Calculated properties

thortveitite (Sc2Si2O7), temperature: 300; r²SCAN; max. principal κ_L (300 K, BTE, r2SCAN) 10.95 W/(m K); isotope-pure κ_ph at T = 300 K, averaged over directions (BTE, r2SCAN) 10.01 W/(m K); 4-phonon to total scattering rate ratio for heat-carrying modes (phonon BTE, r2SCAN, 300 K) 14.2 %; thermal-conductivity-weighted median phonon mean free path at 300 K from r2SCAN BTE calculations 45.1 nm; aa component of the lattice thermal conductivity tensor at 300 K (BTE with r2SCAN force constants) 10.01 W/(m K); b-axis lattice thermal conductivity at 300 K from the Boltzmann transport equation with r2SCAN 9.12 W/(m K) [measured: thermal conductivity = 9.3 W/(m K) (polycrystal, 295 K, steady-state thermoreflectance)]
U4PdGa12 intermetallic (Im-3m, no. 229); r²SCAN; mean atomic volume 19 Å^3/atom
Ti2Nb3Co4CuGe5 (R3m, no. 160); r²SCAN; heat of formation -0.5 eV atom⁻¹
ordered SbBr2.5Cl0.5 (P1, no. 1), (0 1 1) face; r²SCAN+rVV10; surface energy σ 0.1 J/m2
Ag2AuGe2Si3P6 (I-42m, no. 121), temperature: 900, bands: hse06, carriers: holes, doping: 19; r²SCAN's bands fitted to HSE06's (with spin-orbit coupling); E_g used (HSE06+SOC) 0.77 eV
MgGaTeIBr (R3m), gap: HSE06, wavelength: 193, period: 100, width: 30, height: 150; r²SCAN+rVV10 with the gap of HSE06, with independent particles; optical constant n of the film at a wavelength of 193 nm 2.24; optical constant k of the film at 193 nm 1.57
LiAlW4Si7N16 (R-3m, no. 166); r²SCAN; mean atomic volume 10 Å^3/atom
RaCdSiS4 (Ama2); r²SCAN, of the electrons alone, at long wavelengths; birefringence 0.172; optical index n 2.115
TiGe2O6 (P42/mnm, no. 136), temperature: 300; Boltzmann equation in PET-MAD, on a structure that the potential relaxed and DFT didn't; average phonon thermal conductivity at 300 K from Boltzmann transport with an ML potential 19.82 W/(m K); lattice thermal conductivity along the most conductive direction at 300 K from the Boltzmann transport equation with a machine-learned potential 23.85 W/(m K); LTC in the most thermally resistive direction at 300 K from the phonon Boltzmann equation with MLIP force constants 17.81 W/(m K); MLIP-based Boltzmann-transport lattice thermal conductivity anisotropy (highest/lowest direction) at 300 K 1.34; isotropic average of κ_l at 300 K in the absence of isotopic disorder (MLFF-based Boltzmann transport calculation) 20.23 W/(m K); average phonon linewidth-to-frequency ratio at 300 K from the Boltzmann transport equation with a machine-learned interatomic potential 1.52 %
Ra3PbO (radium lead oxide) (P63/mmc, no. 194), temperature: 300, bands: hse06, doping: 20; Boltzmann transport with scattering in proportion to the density of states (r²SCAN's bands fitted to HSE06's, with spin-orbit coupling); Seebeck coefficient at 300 K and an electron concentration of 10²⁰ cm⁻³ with a scattering rate proportional to the density of states -2 μV/K; thermopower at p = 10²⁰ cm⁻³ and T = 300 K with a scattering rate proportional to the density of states 0.0 μV/K
MgIn2S4 (Imma), bands: hse06, direction: fastest, kelvin: 300, field: 100, length: 50; ensemble Monte Carlo (on r²SCAN's valleys corrected by HSE06); electron drift mobility in the field direction from Monte Carlo simulation 490 cm²/(V s)
TiCuSn intermetallic (P63mc, no. 186); r²SCAN+rVV10; bulk modulus 107 GPa
half-Heusler TiNiSn; HSE06; magnetic moment 0.0 μ_B/atom
LuNi7O12 (lutetium nickel oxide) (Im-3, no. 204), (2 1 1) face; r²SCAN; surface energy σ 1.5 J/m2
Sc5GeSe5 (C2/m, no. 12); r²SCAN; magnetic moment 0.0 μ_B/atom
CaGa3AlThN6 (P1, no. 1), (0 1 0) face; PBEsol (remark: may be polar); surface energy σ 1.6 J/m2
Sc2MoGeC (Cmcm); r²SCAN; magnetic moment 0.0 μ_B/atom
Cs2Rb3KTa2O8 (R3); PBE0; high-frequency dielectric constant 2.46; frequency of the lowest Γ-point optical mode 25 cm⁻¹; maximum phonon frequency ω_max at Γ (with NAC) 855 cm⁻¹
ScHf4N4 (scandium hafnium nitride) (I4/m, no. 87); Ziman's formula (on r²SCAN's electron-phonon coupling, with PBEsol's spin-orbit correction); d ln ρ_e-ph/dT at T = 300 K (r2SCAN, SOC-corrected where applicable) 0.437 % per K
KSbSe2 (C2/c, no. 15); r²SCAN+rVV10; heat of formation -0.8 eV atom⁻¹
LuSe2 (lutetium selenide) (P21/c, no. 14); r²SCAN; −ε′/ε″ (1064 nm) 0.00; optical reflectivity at a wavelength of 1064 nm 54 %; difference in reflectivity between polarization directions at a wavelength of 1064 nm 44 points
LiAgAl2Te4 (I-4); r²SCAN; magnetic moment 0.0 μ_B/atom
Ra6ThO8 (radium thorium oxide) (Fm-3m, no. 225), temperature: 300; Boltzmann equation in PET-MAD, on a structure that the potential relaxed and DFT didn't; average phonon linewidth-to-frequency ratio at 300 K from the Boltzmann transport equation with a machine-learned interatomic potential 23.30 %
ScNb3O6 (P-62m); r²SCANh; calculated electronic band gap 1.5 eV
BiSb (bismuth antimonide) (Fm-3m, no. 225); r²SCAN+rVV10; calculated electronic band gap 0.0 eV
K2NaSbSe2S2 (Fmm2, no. 42); r²SCAN+rVV10; maximum thickness-shear mode (TSM) coupling k² 60.0 %
ZrTaAsS (P3m1), (10-13) surface; r²SCAN+rVV10; surface energy σ 2.1 J/m2
Ca2BeSi3 (calcium beryllium silicide) (P6/mmm, no. 191), spin-orbit: if heavy; r²SCAN with the coupling to phonons; electronic heat capacity coefficient calculated with r2SCAN, after any correction for spin-orbit interaction 6.19 mJ/(mol K²)
SrY3Te4 (strontium yttrium telluride) (I4/mmm, no. 139); r²SCAN+rVV10; magnetic moment 0.0 μ_B/atom
ScAlTeO6 (P42nm, no. 102); r²SCAN; magnetic moment 0.0 μ_B/atom
Cs2TlAs7 (cesium thallium arsenide) (P212121, no. 19); HSE06; calculated electronic band gap 1.3 eV
Ag2TiO3 (silver titanium oxide) (P63cm, no. 185); Boltzmann equation in r²SCAN+U; coherence fraction κ_C/κ_L at 300 K (r2SCAN+U, BTE) 21.73 %; κ_lat anisotropy ratio (max/min) at 300 K from BTE calculations using r2SCAN with a Hubbard U correction 1.07; lowest directional κ_L at 300 K (r2SCAN+U, phonon BTE) 1.91 W/(m K); mean fractional linewidth ⟨Γ/ω⟩ at T = 300 K from the r2SCAN+U phonon Boltzmann equation 3.87 %; average lattice thermal conductivity at 300 K (r2SCAN+U) 1.95 W/(m K)